Simulation summary

When 3C-SiC in F-43m (+1.2% uniaxial strain along [001]) is calculated with PET-OMat-S (machine-learned potential), the E(ε) − E(0) is 1.533 meV/atom and the tension-positive uniaxial stress is 3.941 GPa.
When K3BiNb2O9 in P4mm is calculated with SevenNet-0 (machine-learned potential), the frequency of the lowest Γ-point optical mode (negative values denote imaginary frequencies) is -266.0 cm^-1.
Experimentally, unstrained ZnO (P63mc) has a highest zone-centre phonon of 551.7 cm⁻¹ (single crystal, 10 K, inelastic neutron scattering). When ZnO ([0001] axis strained uniaxially by -1.2%) is calculated with r2SCAN (remark: without LO-TO splitting), the ω<sub>max</sub>(Γ) is 545 cm^-1.
When CoAl<sub>2</sub>O<sub>4</sub> in Fd-3m, no. 227 ((001) plane strained biaxially by +2.4%) is calculated with PBEsol, the atomic volume is 9.6 Å³/atom.
When Eu<sub>2</sub>Cu<sub>3</sub>Si<sub>5</sub> in Ibam, no. 72 is calculated with PBE+U, the formation enthalpy is -0.35 eV atom⁻¹.
In the lab, Bi2Se3 (rhombohedral, R-3m) shows a Young's modulus of 58.6 GPa (298 K, 360 nm polycrystalline (001)-oriented film on sapphire, nanoindentation). When rhombohedral Bi<sub>2</sub>Se<sub>3</sub> in R-3m, no. 166 is calculated with PBE+D3(BJ), the Hill shear modulus is 24.16 GPa, the E<sub>VRH</sub> is 60.15 GPa, the C<sub>11</sub> is 87.12 GPa, the C<sub>12</sub> is 23.67 GPa and the C<sub>13</sub> is 25.25 GPa.
We ran HSE06@PBE on LaBiAl<sub>2</sub>O<sub>6</sub> in Imm2, no. 44 and found that its calculated minimum direct energy gap is 5.039 eV.
When NbCu in P6<sub>3</sub>/mmc, no. 194 is calculated with MACE-MPA-0 (machine-learned potential), the formation enthalpy is 0.60 eV atom⁻¹.
When W0.5Mo0.5S2 (alloy, P63/mmc) is measured, the smallest direct gap is 1.85 eV (photoluminescence). We ran HSE06@PBE on ordered W<sub>0.5</sub>Mo<sub>0.5</sub>S<sub>2</sub> in P-6m2, no. 187 and found that its calculated minimum direct energy gap is 1.940 eV.
When Ge-III ([110] axis strained uniaxially by +1.2%) is calculated with PBE, the frequency of the lowest Γ-point optical mode (negative values denote imaginary frequencies) is 49.76 cm^-1.
Experiment gives unstrained Si (Si24, orthorhombic, Cmcm) a band gap of 1.3 eV (direct, approximate value). We ran GW (G0W0 from PBE) on open-framework Si (Si24) in Cmcm, no. 63 ((001) plane strained biaxially by -2.25%) and found that its calculated band-gap energy is 0.92 eV.
We ran PBE+U on NaNiV2O7 in P2/c and found that its formation enthalpy is -1.99 eV atom⁻¹.
When Pb<sub>3</sub>CdS<sub>2</sub>Te<sub>2</sub> in P4/mmm, no. 123 is calculated with PBE, the formation enthalpy is -0.36 eV atom⁻¹.
When InTaO<sub>4</sub> in P-4m2, no. 115 is calculated with PBE, the calculated minimum direct energy gap is 3.011 eV.
When Ge<sub>3</sub>C in P3m1, no. 156 (at a pressure of 12 GPa) is calculated with PBE, the atomic volume is 16.0 Å³/atom.
When Ga5PSb4 in P4/mmm (at 1.5 GPa) is calculated with LDA (remark: doubtful), the electronic density of states near the Fermi level (within about 0.2 eV) is 0.447 states/eV per atom.
We ran PBE+U on Ba<sub>4</sub>MnFeO<sub>6</sub> in Cc, no. 9 and found that its unit-cell parameter a is 5.891 Å, its unit cell dimension b is 11.66 Å, its lattice parameter c is 12.77 Å and its β (conventional cell) is 94.20 deg.
We ran PBE on a sheet of ZrSeTe and found that its electron work function is 4.88 eV.
When MoB (β, Cmcm) at ambient pressure is measured, the band gap is 0 eV (metallic, no gap). We ran r2SCAN on beta-MoB in Cmcm, no. 63 (at a pressure of 10 GPa) and found that its calculated band-gap energy is 0.00 eV.
We ran PET-OMat-S (machine-learned potential) on In6N2As3Sb in P3m1 (-1% uniaxial strain along [11-20]) and found that its atomic volume is 25.7 Å³/atom.
When BaSr<sub>2</sub>Sn<sub>3</sub>O<sub>9</sub> in P-3m1, no. 164 is calculated with PBE, the atomic volume is 14.1 Å³/atom.
When ordered Ta<sub>0.5</sub>Nb<sub>0.5</sub>MoCo<sub>4</sub> in P3m1, no. 156 ([1-100] axis strained uniaxially by +2%) is calculated with PBE (remark: doubtful), the net magnetization is 0.33 μ_B/atom.
We ran PET-OMat-S (machine-learned potential) on Fe<sub>3</sub>Pt<sub>2</sub>Pd<sub>3</sub>Mn<sub>4</sub> in P2/m, no. 10 (remark: not the ground state; without LO-TO splitting) and found that its ω<sub>max</sub>(Γ) is 241 cm^-1.
We ran MACE-MPA-0 (machine-learned potential) on Ni<sub>4</sub>Zn in R-3m, no. 166 ([0001] axis strained uniaxially by -1.6%) and found that its E(ε) − E(0) is 2.634 meV/atom and its tension-positive uniaxial stress is -4.652 GPa.
When ordered Ba<sub>0.5</sub>Sr<sub>0.5</sub>ZrO<sub>3</sub> in Cmmm, no. 65 is calculated with r2SCAN, the formation enthalpy is -3.63 eV atom⁻¹.
We ran LDA on nickeline (NiAs) in P6<sub>3</sub>/mmc, no. 194 ([11-20] axis strained uniaxially by +0.75%) (remark: doubtful) and found that its mean magnitude of the group velocity on the Fermi surface is 5.322 10⁵ m/s.
When Sr2BN2Br in R-3m (-3% biaxial strain in the (0001) plane) is calculated with PBEsol (remark: without LO-TO splitting), the ω<sub>max</sub>(Γ) is 1750 cm^-1.
When TiTaMo<sub>6</sub> in P4/mmm, no. 123 ([100] axis strained uniaxially by +3%) is calculated with EAM (force field), the atomic volume is 16.2 Å³/atom.
When Sr<sub>2</sub>ZrSnO<sub>6</sub> in C2/m, no. 12 ((001) plane strained biaxially by +1.5%) is calculated with PBE (remark: doubtful), the directional harmonic mean hole mass ⟨1/m<sub>h</sub>*⟩⁻¹ is 2.181 mₑ.
We ran PBE on a sheet of ZrSnN<sub>2</sub>Cl<sub>2</sub> (in-plane ε<sub>xx</sub> = ε<sub>yy</sub> = +2%) and found that its ionization potential (IP) is 7.07 eV.
We ran SCAN on TlGaBi<sub>2</sub> in P4/mmm, no. 123 (remark: doubtful: the k-mesh, or the interpolation on it, may be too coarse) and found that its electronic density of states near the Fermi level (within about 0.2 eV) is 0.424 states/eV per atom and its mean magnitude of the group velocity on the Fermi surface is 6.647 10⁵ m/s.
We ran MACE-MPA-0 (machine-learned potential) on ordered Sn<sub>0.3</sub>Ge<sub>0.6</sub>Si<sub>0.1</sub> in R3m, no. 160 and found that its atomic volume is 26.4 Å³/atom.